Simulation summary

According to mBEEF, Mg2TaN3 (space group C2/c, monoclinic) has a volume of 12 Å³ per atom.
According to SevenNet-0 (machine-learned potential), Sc2ZrNiCu2Ga3 (space group Ima2, orthorhombic) has a volume of 16 Å³ per atom.
At the OFR2 level, RuIrO4 (space group Cmmm) (+2% uniaxial strain along [010]) shows a volume of 11 Å³ per atom.
In the lab, UAs (Fm-3m) shows a volume of 23.96 Å³/atom (diffraction). At the MACE-MPA-0 (machine-learned potential) level, UAs (space group P6_3/mmc, hexagonal) shows a volume of 30 Å³ per atom.
In experiments on WC (P-6m2), the volume is 10.32 Å³/atom (diffraction). At the DFT-PBEsol level, hexagonal WC (space group P-6m2, hexagonal) shows a volume of 10 Å³ per atom.
At the DFT-r2SCAN level, Al5N3PAs (space group Imm2) shows a volume of 14 Å³ per atom.
At the MACE-MPA-0 (machine-learned potential) level, Tl2AsBi (space group I-42d) shows a volume of 36 Å³ per atom.
According to PET-OMat-S (machine-learned potential), LaLuAl2O6 (space group P-3m1, trigonal) (under 20 GPa) has a volume of 11 Å³ per atom.
Experimentally, C9H6CrO3 (P21/m) at ambient pressure has a volume of 11.10 Å³/atom (100 K, diffraction). According to PET-OMat-S+D3(BJ) (machine-learned potential), C9H6CrO3 (space group P2_1/m, monoclinic) (under 3 GPa) has a volume of 9 Å³ per atom.
According to SevenNet-l3i5 (machine-learned potential), Sc6TaO12 (space group R-3, rhombohedral) has a volume of 12 Å³ per atom.
When AgGaTe2 (I-42d) is measured, the volume is 29.51 Å³/atom (diffraction). At the PET-MAD-S 1.6 (machine-learned potential) level, AgGaTe2 (space group I4/mcm, tetragonal) shows a volume of 27 Å³ per atom.
According to PET-MAD-S 1.6 (machine-learned potential), VMoN2 (space group Pmm2, orthorhombic) has a volume of 9 Å³ per atom.
At the DFT-r2SCAN level, AgCO3 (space group R-3c, rhombohedral) shows a volume of 11 Å³ per atom.
In experiments on unstrained Be3N2 (Ia-3), the volume is 6.75 Å³/atom (diffraction). At the DFT-HSE06 level, hexagonal Be3N2 ((0001) biaxial strain, ε = +1.5%) shows a volume of 7 Å³ per atom.
According to DFT-PBEsol, HfNiPb (space group Pnma, orthorhombic) has a volume of 18 Å³ per atom.
According to DFT-r2SCAN, Co5O8 (space group F-43m, cubic) has a volume of 10 Å³ per atom.
According to PET-OMat-S (machine-learned potential), Ag2CdSnSTe3 (space group Cm, monoclinic) (Cm ordering, 50% unlike pairs) has a volume of 32 Å³ per atom.
At the DFT-r2SCAN level, PbCoC2O6 (space group R-3m, rhombohedral) shows a volume of 12 Å³ per atom.
At the DFT-PBEsol level, Cu2SiSe4 (space group I-42m) (+2.4% biaxial strain in the (110) plane) shows a volume of 22 Å³ per atom.
According to DFT-PBEsol, Ta2MoO8 (space group Cmm2, orthorhombic) has a volume of 14 Å³ per atom.
Measurements on unstrained Cr2B3 (Cmcm) find a volume of 8.10 Å³/atom (diffraction). According to DFT-r2SCAN, Cr2B3 (space group Cmcm, orthorhombic) (uniaxially strained by -1% along [010]) has a volume of 8 Å³ per atom.
According to DFT-PBEsol, NaInAs (space group C2/m, monoclinic) has a volume of 27 Å³ per atom.
According to r2SCAN+D3(BJ), C3H3P7S3 (space group P-1) has a volume of 16 Å³ per atom.
According to BLYP, ilmenite-type CuVO3 (space group R-3) (+3% uniaxial strain along [0001]) has a volume of 11 Å³ per atom.
At the PET-MAD-S 1.6 (machine-learned potential) level, NbNiGe (space group Pnma, orthorhombic) ((001) biaxial strain, ε = +1%) shows a volume of 14 Å³ per atom.
In the lab, unstrained Ag2O3 (Fdd2) shows a volume of 12.36 Å³/atom (diffraction). According to MACE-MPA-0 (machine-learned potential), Ag2O3 (space group Fdd2, orthorhombic) ((100) biaxial strain, ε = -2%) has a volume of 13 Å³ per atom.
According to rev-vdW-DF2, LaHBrI (space group P3m1, trigonal) has a volume of 27 Å³ per atom.
According to rVV10, CI3F3Si (space group C2/m, monoclinic) has a volume of 28 Å³ per atom.
According to DFT-r2SCAN, Ga2Te3 (space group I4_1md, tetragonal) has a volume of 36 Å³ per atom.
According to MACE-MPA-0 (machine-learned potential), HfZr2Co9 (space group R-3m, rhombohedral) ((0001) biaxial strain, ε = +1%) has a volume of 13 Å³ per atom.
At the DFT-HSE06 level, BeCu2GeS4 (space group C2, monoclinic) shows a volume of 17 Å³ per atom.
Measurements on Ga (Cmcm) find a volume of 18.63 Å³/atom (220 K, diffraction). According to PET-OMAD-S (machine-learned potential), Ga (space group Pa-3) has a volume of 18 Å³ per atom.